DFT results

crystal  space group  case  functional  remark  result  experiment
Mn4Ru2AlGa5  I4mm, #107  -  r2SCAN  not the ground state  electronic density of states near the Fermi level (within about 0.4 eV) 0.514 states/eV per atom; spin polarisation of the electronic states near the Fermi level -42.52 %; maximum zone-centre vibrational frequency of the computational cell 319.2 cm⁻¹; largest local magnetic moment (spin contribution) 3.641 Bohr magnetons  -
WMoPt4  P4/mmm, #123  under uniaxial strain of +2.4% in the [001] direction, other dimensions fixed  EAM (force field)  -  wavenumber of the lowest-lying optical phonon at the Brillouin zone centre (negative if imaginary) 39.25 cm⁻¹  -
Pd3Cu2Ge  Cmmm  -3% uniaxial strain along [010]  HSE06  -  mean atomic volume 13.7 Å^3/atom  -
SiSn  P6_3mc, #186  at p = 1 GPa  PBE0@PBE  -  calculated smallest direct gap 1.405 eV  -
In3Ge2Bi2  C2/m, #12  -  HSE12s  -  calculated E_gap 0.00 eV  -
w-BN  P63mc  -1.2% uniaxial strain along [1-100]  TPSS  -  calculated smallest direct gap 8.617 eV  BN (hexagonal (layered), P63/mmc): smallest direct gap = 6.42 eV (film, 300 K, photocurrent excitation spectroscopy)
Y3ZrO  Pm-3m, #221  -  PBEsol  -  mean atomic volume 21.8 Å^3/atom  -
Cs2Au2HfSe3S  P1, #1  -  PBEsol  doubtful  total (electronic + ionic) dielectric constant 10.1  -
CaLaRu2Sn2  P4mm, #99  +4.5% equibiaxial strain in (001), other strain components zero  r2SCAN  -  electronic density of states near the Fermi level (within about 0.2 eV) 0.557 states/eV per atom; energy difference ΔE with respect to the unstrained lattice 58.09 meV/atom; mean biaxial stress (tension positive) 7.712 GPa  -
RbBaBi  P4/nmm, #129  -  PBEsol  without LO-TO splitting  highest Γ-point phonon frequency 92 cm⁻¹  -
Ta4VN5  P-6m2, #187  -  SevenNet-l3i5 (machine-learned potential)  without LO-TO splitting  highest Γ-point phonon frequency 673 cm⁻¹  -
K3Br2ClF6  C2/m  -  HISS  -  enthalpy of mixing ΔH_mix from the R-3m end members KClF2 and KBrF2 0.774 meV/atom  -
Pt5Se6Te4  P3m1, #156  +2.25% [11-20] uniaxial strain  rVV10  without LO-TO splitting  highest Γ-point phonon frequency 189 cm⁻¹  -
zincblende SiGe  -  at p = 3 GPa  HSE06  -  calculated smallest direct gap 2.993 eV  -
Ti5Ru  Cmmm, #65  -  SOGGA  -  mean atomic volume 15.7 Å^3/atom  -
TiZrCN  R3m, #160  -  PBEsol  -  mean atomic volume 11.0 Å^3/atom  -